{"compound": "Sc2ZrN3", "space_group": "I4/mmm, tetragonal", "method": "DFT (r2SCAN)", "computed band gap E_g [eV]": 0.0}
{"compound": "BaAuO2", "space_group": "C2/m, monoclinic", "method": "DFT (r2SCAN)", "computed band gap E_g [eV]": 1.6}
{"compound": "Ag4Zn7In4GeTe16", "space_group": "I-4, tetragonal", "method": "HSEsol", "computed band gap E_g [eV]": 0.7}
{"compound": "Cu2Al2TeSe3", "space_group": "C2", "method": "hybrid DFT (HSE06)", "computed band gap E_g [eV]": 2.1}
{"compound": "Ba2SrWO6", "space_group": "R-3, rhombohedral", "method": "hybrid DFT (HSE06)", "computed band gap E_g [eV]": 4.5}
{"compound": "Ag8PbCd3Si4Te8Se8", "space_group": "C2, monoclinic", "method": "G0W0 with spin-orbit coupling", "computed band gap E_g [eV]": 1.5}
{"compound": "Li3Ba2TaN4", "space_group": "C2/c, monoclinic", "method": "DD-r2SCANH with spin-orbit coupling", "computed band gap E_g [eV]": 4.0}
{"compound": "Lu8Y7FeO16(O2)8", "space_group": "Cm, monoclinic", "method": "hybrid DFT (HSE06)", "computed band gap E_g [eV]": 3.8}
{"compound": "Ba2Ag4Cd5", "space_group": "Fmmm, orthorhombic", "method": "DFT (r2SCAN)", "computed band gap E_g [eV]": 0.0}
{"compound": "MnAl7W12O48", "space_group": "P1", "method": "DFT (r2SCAN)", "computed band gap E_g [eV]": 1.2}
{"compound": "Dy2AgO4", "space_group": "Cmce", "method": "hybrid DFT (HSE06)", "remark": "4f levels left out", "computed band gap E_g [eV]": 1.3}
{"compound": "Mg2ZnAs2", "space_group": "P3m1, trigonal", "method": "an optimally tuned hybrid with spin-orbit coupling", "computed band gap E_g [eV]": 1.2}
{"compound": "K3AgF6", "space_group": "P21/c, monoclinic", "method": "hybrid DFT (HSE06)", "computed band gap E_g [eV]": 3.0}
{"compound": "Ga4NbO8", "space_group": "C2/m, monoclinic", "method": "hybrid DFT (HSE06)", "computed band gap E_g [eV]": 1.5}
{"compound": "Hf3GaN", "space_group": "Cmcm", "method": "DFT (r2SCAN)", "computed band gap E_g [eV]": 0.0}
{"compound": "Li2SrSnS4", "space_group": "I-42m, tetragonal", "method": "DFT (r2SCAN)", "computed band gap E_g [eV]": 3.0, "observed": "band gap 3.1 eV (powder, optical absorption edge)"}
{"compound": "In2TeSe2", "space_group": "I41md, tetragonal", "method": "HSEsol", "computed band gap E_g [eV]": 2.2}
{"compound": "BaSiN2", "space_group": "Cmce", "method": "DD-RSH-CAM with spin-orbit coupling", "computed band gap E_g [eV]": 4.8, "observed": "optical gap 4.1 eV (roughly, at an unstated temperature)"}
{"compound": "FeGe3S8F48", "space_group": "C2/m, monoclinic", "method": "hybrid DFT (HSE06)", "computed band gap E_g [eV]": 2.5}
{"compound": "Ag16Hg7PdGe8S32", "space_group": "P1, triclinic", "method": "DFT (r2SCAN)", "computed band gap E_g [eV]": 0.4}
{"compound": "Be2Ge2AsP3", "space_group": "C2", "method": "hybrid DFT (HSE06)", "computed band gap E_g [eV]": 1.5}
{"compound": "Rb2Ag2ZrS4", "space_group": "C222, orthorhombic", "method": "r2SCAN+rVV10", "computed band gap E_g [eV]": 2.4}
{"compound": "ZnAlPSe", "space_group": "R3m", "method": "DD-RSH-CAM with spin-orbit coupling", "computed band gap E_g [eV]": 3.1}
{"compound": "TlIn26P27", "space_group": "F-43m, cubic", "method": "DD-r2SCANH with spin-orbit coupling", "computed band gap E_g [eV]": 1.4}